DFT results

With SCAN0, we obtain for AlGaN2 (space group P3m1) (-1.2% uniaxial strain along [11-20]) a calculated bandgap energy of 4.75 eV. With DFT (PBEsol), we obtain for Au2Cu7Sn3 (space group P3m1) a calculated bandgap energy of 0.00 eV. With HSE06 hybrid DFT, we obtain for AsHgN (space group P3m1) (remark: doubtful: it relaxed to a cell whose proportions differ from the given one's by over 8%) a calculated bandgap energy of 0.00 eV. With r2SCAN meta-GGA, we obtain for ordered MoReS1.5Te2.5 (space group P3m1) (at 0.5 GPa) a calculated bandgap energy of 0.00 eV. With HSEsol, we obtain for MoS6TiW (space group P3m1) a calculated bandgap energy of 0.00 eV. With DFT-LDA, we obtain for CCa6Mg2N (space group P4/mmm) (at 1 GPa) a calculated bandgap energy of 0.00 eV. Calculations on Si (space group Ia-3) (+3.6% uniaxial strain along [001]) with GFN1-xTB (tight binding) yield a calculated bandgap energy of 0.00 eV. Measurements on unstrained Si (Ia-3) find a band gap of 0.03 eV (far-infrared transmission). With HSE06 hybrid DFT, we obtain for Al4As2CdP2S (space group Pm) (+1.5% biaxial strain in the (001) plane) a calculated bandgap energy of 2.21 eV. With WC, we obtain for B-Nb2O5 (space group C2/c) a calculated bandgap energy of 2.45 eV. In experiments on Nb2O5 (phase not stated), the band gap is 3.4 eV (approximate). With HSE06 hybrid DFT, we obtain for Nb2WSi3C6 (space group P3m1) (+1% uniaxial strain along [1-100]) a calculated bandgap energy of 0.00 eV. Calculations on Hf2Se6Ta (space group R-3) (-1.6% biaxial strain in the (0001) plane) with OFR2 yield a calculated bandgap energy of 0.00 eV. With PBEsol+DMFT, we obtain for Mn5Ni (space group Pmmm) a calculated bandgap energy of 0.00 eV. Calculations on a sheet of SnS2 with HSE06@PBE yield a calculated bandgap energy of 2.44 eV. Calculations on Ge2MgO5Sn2 (space group Cm) (on the lattice of MgCd2Sn2O5) with HSE06 hybrid DFT (remark: doubtful: a control may not isolate what it is meant to, or may not be quite as described) yield a calculated bandgap energy of 2.06 eV. Calculations on Ti5Cr3 (space group P4/mmm) with DFT (PBEsol) yield a calculated bandgap energy of 0.00 eV. With MS1, we obtain for μ-Co7Nb6 (space group R-3m) a calculated bandgap energy of 0.00 eV. With TM, we obtain for B1 NY a calculated bandgap energy of 0.21 eV. When it is measured, the band gap is 1.5 eV. Calculations on Ta6VFe (space group Cmmm) with r2SCAN meta-GGA yield a calculated bandgap energy of 0.00 eV. Calculations on ordered HfNBr0.5I0.5 (space group Pmm2) with DFT-LDA yield a calculated bandgap energy of 1.58 eV. Calculations on NiSe4W (space group P2/c) (+1.5% uniaxial strain along [100], other dimensions held) with HSE06 hybrid DFT yield a calculated bandgap energy of 0.00 eV. Calculations on TaNb5P6 (space group Amm2) (-1% biaxial strain in the (100) plane) with SCAN yield a calculated bandgap energy of 0.00 eV. Calculations on CdK2S4Si (space group I-42m) (on the lattice of Ag2CdSiS4) with HSE06 hybrid DFT yield a calculated bandgap energy of 2.97 eV. Calculations on C10H7Sb3 (space group P-1) with r2SCAN+D3(BJ) yield a calculated bandgap energy of 0.81 eV. With r2SCANh, we obtain for Ga2GeO7Sn (space group Cm) (on the lattice of In2SnGeO7) a calculated bandgap energy of 2.54 eV.